With LDA, we obtain for an ordered Ta0.25Nb0.75(110) slab (space group Fm-3m, #225) (11.7 Å film) a D(E) averaged from about 0.2 eV below to about 0.2 eV above EF of 1.444 states/eV per atom.

Calculations on a Ga_Sn center in α-PbO2-type SnO2 (space group Pbcn, #60) (1 in 8) with BLYP (remark: doubtful: it includes the strain energy of another functional's geometry) yield a substitutional energy of 1.51 eV.

With PBE, we obtain for Cd4 S2 Se1 Te1 (space group Pm, #6) a Hill shear modulus of 15.41 GPa, a Young's modulus (Voigt–Reuss–Hill average) of 41.57 GPa, a frequency of the highest optical mode at Γ in the computed cell of 257.0 cm⁻¹, an energy relative to the composition-weighted average of Cd4S3Te and Cd4Se3Te in their Pmm2 forms of 0.630 meV atom⁻¹, an isotropic Poisson ratio (VRH) of 0.348 and a speed of sound (longitudinal, polycrystalline) of 3.604 km s⁻¹.

Calculations on the (110) surface of Ge2N2O (space group Cmc21) (4.9 Å film) with PET-OMat-S (machine-learned potential) yield a γ_surf of 1.26 J m-2.

Calculations on C substituting for N in Ge3N4 (space group I-43d) (12.5% C) with PBE (remark: doubtful: the moment doesn't fit the electron count, so bands are partly filled on this k-mesh) yield a net magnetic moment of the simulation cell (spin only) of 0.667 μ_B and a highest spin moment of any atom of 0.255 μ_B.

With PBEsol, we obtain for the (001) surface of CaMgO4 (space group P21/c) (10.3 Å film) an ionization potential of 4.58 eV.

With PBE, we obtain for an ordered Si1.5Ge0.5C(100) slab (space group I-4m2, #119) (6.5 Å film) a D(E) averaged from about 0.2 eV below to about 0.2 eV above EF of 0.196 states/eV per atom.

Calculations on a Mo1 N3 Nb2(100) slab (space group Cmcm, #63) (4.4 Å film) with r2SCAN+D3(BJ)-ATM yield a D(E) averaged from about 0.2 eV below to about 0.2 eV above EF of 0.849 states/eV per atom.

Calculations on a neutral V_La center in B4 C2 La1 (space group Amm2, #38) (28-atom cell, from the pure elements) with PBE+D3(BJ) (remark: doubtful: it includes the strain energy of another functional's geometry) yield an energy of formation of 2.14 eV.

With PBE, we obtain for a neutral V_O center (site 3 of 8) in Ge1 Hf2 O8 Ti1 (space group Cm, #8) (36-atom cell) an average outward displacement of the defect's nearest neighbors of 0.070 Å and a max. displacement of host atoms of 2.272 Å.

Calculations on Fe8 Hf1 Ta1 Zr2 (space group P3m1, #156) with r2SCAN (remark: doubtful: it includes the strain energy of another functional's geometry) yield an energy relative to the composition-weighted average of HfZrFe4 and TaZrFe4 in their P-6m2 forms of 0.665 meV atom⁻¹.

Calculations on Li4 O6 Ti1 Zr1 (space group C2, #5) with PBEsol yield an isotropic aggregate VS of 4.449 km s⁻¹ and a Debye temperature (elastic) of 699.8 K.

Calculations on a neutral Zr_Hf center in ordered Hf0.5Zr0.5N (space group P4/mmm, #123) (32-atom cell) with PBEsol yield an average outward displacement of the defect's nearest neighbors of 0.035 Å and a max. displacement of host atoms of 0.036 Å.

With PBE, we obtain for SnGeSc2Te5 (space group Cm) (remark: doubtful: the cell and its end members may not have kept one structure) an energy relative to the composition-weighted average of Ge2Sc2Te5 and Sn2Sc2Te5 in their Cm forms of 3.564 meV atom⁻¹.

Calculations on L12 PtAu3 (space group Pm-3m, #221) with PBE yield an atomic volume of 17.3 Å³/atom.

With HSE06@PBE, we obtain for an Al1 In1 O3(10-10) slab (space group P6_3/mmc, #194) (8.5 Å film) an ionization potential of 6.99 eV.

Calculations on the (0001) surface of AuCu3O2 (space group R-3m) (5.8 Å film) with WC yield an electron affinity of 5.30 eV.

Calculations on a neutral V_Al center (site 4 of 4) in kyanite (Al2SiO5) (space group P-1, #2) (32-atom cell, from the pure elements) with PBEsol yield an energy of formation of 12.46 eV.

With PBE, we obtain for Al3 Ni1 (space group Pm-3m, #221) a unit cell dimension a of 3.846 Å, a density ρ of 4.075 g/cm3, a mean NN distance of 2.720 Å and a minimum interatomic distance of 2.720 Å. In experiments on Al3 Ni1 (Pnma), the density is 3.957 g/cm³ (X-ray).

Calculations on a neutral H_i center in B1 N1 (space group P-6m2, #187) (36-atom cell) with PBE0 yield a computed widest DOS gap near the Fermi level EF of 4.889 eV and a computed gap between the highest occupied and lowest unoccupied levels of 0.000 eV. In the lab, undoped B1 N1 (P-6m2) shows an optical gap of 6.04 eV (deep-UV cryogenic micro-photoluminescence of the exciton).

With PBEsol, we obtain for a nanosheet of Br5 Cl1 Cr1 V1 a mean NN distance of 2.426 Å, a distance between the outermost atomic planes of 2.940 Å, a unit cell dimension a of 6.229 Å, a cell parameter along the b axis of 6.267 Å, a mean separation ⟨d⟩ between chlorine and its 2 closest neighbors of 2.341 Å and a mean separation ⟨d⟩ between bromine and its 2 closest neighbors of 2.493 Å.

With PBEsol, we obtain for the (101) surface of khatyrkite (Al2Cu) (7.5 Å film) a γ_surf of 1.31 J m-2.

Calculations on Hg3 Li8 Na4 Pb1 (space group Pm-3m, #221) with RPBE (remark: doubtful: it includes the strain energy of another functional's geometry) yield an energy relative to the composition-weighted average of Li2NaPb and Li2NaHg in their Fm-3m forms of 10.99 meV atom⁻¹.

Calculations on In4 S1 Se1 Te2 (space group Pm, #6) with PBE+D3(BJ) yield a formation enthalpy of -0.39 eV/atom.